Calculated properties

CdIn2GeAs4 in I-42m, No. 121 / hybrid DFT (HSE06) / calculated minimum direct band gap 0.47 eV
Sr2TiGeO6 in I41/amd, No. 141 / hybrid DFT (HSE06) / calculated minimum direct band gap 3.98 eV / calculated band gap with SOC 3.96 eV
Cd7Cr22S40 in C2, No. 5 / hybrid DFT (HSE06) / calculated minimum direct band gap 0.81 eV
YNbO4 in P2/c / hybrid DFT (HSE06) / calculated minimum direct band gap 5.32 eV [lab value: YNbO4 (C2/c): optical gap 4.4 eV (luminescence excitation spectrum)]
BiAl3O6 in R-3, No. 148 / hybrid DFT (HSE06) / calculated minimum direct band gap 4.65 eV
As2TeSeS in Cc / hybrid DFT (HSE06) / calculated minimum direct band gap 1.18 eV / calculated band gap with SOC 1.05 eV
AgAuCF6 in P63mc, No. 186 / r2SCAN+rVV10 / calculated minimum direct band gap 2.30 eV
BiRu2O6 in P-31m / hybrid DFT (HSE06) / calculated minimum direct band gap 0.68 eV
ZrS3 in P21/m, No. 11 / r2SCAN+rVV10 / calculated minimum direct band gap 1.54 eV [lab value: smallest direct gap 2.57 eV (ZrSe3 type, single crystal, E perpendicular to b, optical absorption)]
TeO2 in P21/m, No. 11 / hybrid DFT (HSE06) / calculated minimum direct band gap 3.75 eV [lab value: TeO2 (alpha-TeO2 (paratellurite), P41212): smallest direct gap 3.79 eV (powder, diffuse reflectance spectroscopy)]
Bi2InO2S2Cl in I4mm, No. 107 / hybrid DFT (HSE06) / calculated minimum direct band gap 2.30 eV
Ni3SiO5 in P21/m, No. 11 / r2SCAN+U / calculated minimum direct band gap 3.52 eV
Cu3Pt2AlIr6S16 in I-42m, No. 121 / hybrid DFT (HSE06) / calculated minimum direct band gap 1.51 eV / calculated band gap with SOC 1.51 eV / mass density 7.72 g/cc / formation energy with respect to competing phases 10 meV atom⁻¹
Pb2ScOsO6 in R3, No. 146 / hybrid DFT (HSE06) / calculated minimum direct band gap 2.46 eV / mass density 6.55 g/cc / formation energy with respect to competing phases -12 meV atom⁻¹
ScZr3N5 in Cm, No. 8 / DFT (r2SCAN) / calculated minimum direct band gap 1.35 eV
AlBO3 in C2/m / hybrid DFT (HSE06) / calculated minimum direct band gap 8.16 eV
CuMgGe3N5 in Cc / DFT (r2SCAN) / calculated minimum direct band gap 0.90 eV
ordered Ga0.5Al0.5OHF2 in Imma, No. 74 / hybrid DFT (HSE06) / calculated minimum direct band gap 6.76 eV / mass density 2.73 g/cc / formation energy with respect to competing phases 28 meV atom⁻¹
Fe2WO6 in P-31m, No. 162 / hybrid DFT (HSE06) / calculated minimum direct band gap 2.98 eV
Y3MoN5 in C2/m, No. 12 / DFT (r2SCAN) / calculated minimum direct band gap 0.89 eV
ordered Cd0.5Zn0.5Se in P-4m2, No. 115 / hybrid DFT (HSE06) / calculated minimum direct band gap 1.79 eV [lab value: Cd0.5Zn0.5Se (alloy, F-43m): band gap 2.1 eV (experimental value quoted from Adachi's 2009 compilation)]
B2O3 in P61 / r2SCANh / calculated minimum direct band gap 9.38 eV / mass density 3.24 g/cc / formation energy with respect to competing phases 81 meV atom⁻¹ [lab value: B2O3 (amorphous): density 1.8 g/cm³ (ambient conditions)]
HfP2Se7 in C2/c, No. 15 / r2SCAN+rVV10 / calculated minimum direct band gap 1.17 eV
AgCuAl2O4 in P-6m2, No. 187 / hybrid DFT (HSE06) / calculated minimum direct band gap 3.38 eV